Computed values

Formula & Symmetry & System & Method & Remark & Result & experimental value \\
\hline
Ta$_3$Se$_8$ & R$\bar{3}$ & - & PW91 & doubtful: it includes the strain energy of another functional's geometry & ΔH$_f$ -0.40 eV atom⁻¹ & - \\
HfSeTe & - & sheet & DFT (PBEsol) & - & mean in-plane stiffness (2D Young's modulus) 48.94 N/m & - \\
ordered Ge$_{0.125}$Si$_{0.875}$ & Pm & - & PET-OMAD-S (machine-learned potential) & - & cell volume per atom 20.3 Å³/atom & - \\
Y$_6$ScGaN$_8$ & C2/m & - & WC & - & calculated band gap E$_g$ 0.27 eV & - \\
α-BiBO & C2 & - & HSE06@PBE & - & calculated band gap E$_g$ 5.28 eV & band gap 4.55 eV (single crystal) \\
Ni3Cu3Sn2 & R3m & at 20 GPa & r²SCAN+SOC & - & D(E) averaged from about 0.2 eV below to about 0.2 eV above E$_F$ 0.382 states/eV per atom & - \\
NaTl-type LiCd & Fd$\bar{3}$m & - & rVV10 & - & D(E) averaged from about 0.2 eV below to about 0.2 eV above E$_F$ 0.345 states/eV per atom; average Fermi velocity 9.980 10⁵ m/s; Hill shear modulus 13.19 GPa; modulus of elasticity (Hill average) 35.22 GPa; c$_{11}$ 40.28 GPa; c$_{12}$ 33.43 GPa & - \\
InGaAlP$_3$ & P3m1 & - & DFT (PBE) & - & bulk modulus B 72 GPa & - \\
Ca$_2$FeMoBi$_4$ & P$\bar{4}$m2 & pressure: 6 GPa & DFT (PBE) & - & net magnetization 0.32 Bohr magnetons per atom & - \\
Sn4BNS2 & P-3m1 & - & PET-OMat-S (machine-learned potential) & - & Hill shear modulus 16.67 GPa; modulus of elasticity (Hill average) 42.41 GPa; c$_{11}$ 115.2 GPa; c$_{12}$ 36.15 GPa; c$_{13}$ 16.48 GPa; c$_{33}$ 19.05 GPa & - \\
Pt$_5$InP & P4/mmm & +1% isotropic strain within the (110) plane & WC & - & D(E) averaged from about 0.2 eV below to about 0.2 eV above E$_F$ 0.210 states/eV per atom & - \\
PdAuSn8 & C222 & - & DFT (PBEsol) & - & cell volume per atom 24.6 Å³/atom & - \\
MoCoSi & F$\bar{4}$3m & -3% isotropic strain within the (001) plane & DFT (PBEsol) & - & theoretical density 7.559 g/cm³; average nearest-neighbor distance ⟨d$_{NN}$⟩ 2.357 Å; minimum distance from Co to its nearest neighbors 2.357 Å; longest Co–X distance (X = first-shell neighbor) 2.357 Å; strain perpendicular to the (001) plane 3.259 % & - \\
La$_2$PtAu & Amm2 & under +3.6% shear between [010] and [100] & DFT (PBEsol) & - & average nearest-neighbor distance ⟨d$_{NN}$⟩ 3.023 Å; minimum distance from Pt to its nearest neighbors 3.016 Å; longest Pt–X distance (X = first-shell neighbor) 3.235 Å & - \\
CoNi$_3$GeSi$_3$ & Pm & under +6.75% shear between [100] and [010] & DFT (PBEsol) & - & calculated band gap E$_g$ 0.00 eV & - \\
ReBiO$_4$ & Cmcm & - & DFT-LDA & - & cell volume per atom 13.1 Å³/atom & volume 13.20 Å³/atom (diffraction) \\
cinnabar (mercuric sulfide) & - & -2% isotropic strain within the (0001) plane & PET-OMat-S+D3(BJ) (machine-learned potential) & - & lowest zone-centre optic mode frequency (negative when imaginary) 37.14 1/cm & - \\
KNaH$_2$Te$_2$ & Pm & +3.6% uniaxial deformation along [010] & DFT (PBE) & - & cell volume per atom 29.5 Å³/atom & - \\
Ta$_2$PbSiGe$_4$ & P$\bar{4}$2m & +2% isotropic strain within the (001) plane & r2SCAN meta-GGA & - & D(E) averaged from about 0.2 eV below to about 0.2 eV above E$_F$ 0.636 states/eV per atom & - \\
LaAgTa$_2$O$_7$ & I$\bar{4}$m2 & - & optB88-vdW & - & electron effective mass 0.50 mₑ & - \\
Lu$_2$Si$_2$O$_7$ (lutetium pyrosilicate) & C2/m & - & DFT (PBE) & - & electron effective mass 0.46 mₑ & - \\
MgZnHgTe3 & Imm2 & -2% biaxial strain in the (001) plane & SCAN & - & electron effective mass 0.08 mₑ & - \\
MnZnTi2O6 & R3 & +0.75% shear strain between [1-100] and [11-20] & MACE-MPA-0 (machine-learned potential) & - & energy difference ΔE with respect to the unstrained lattice 0.144 meV per atom; stress in shear 0.561 GPa & - \\
NaMg$_4$LaBi$_4$ & P2/m & - & DFT (PBEsol) & - & ΔH$_f$ -0.48 eV atom⁻¹ & - \\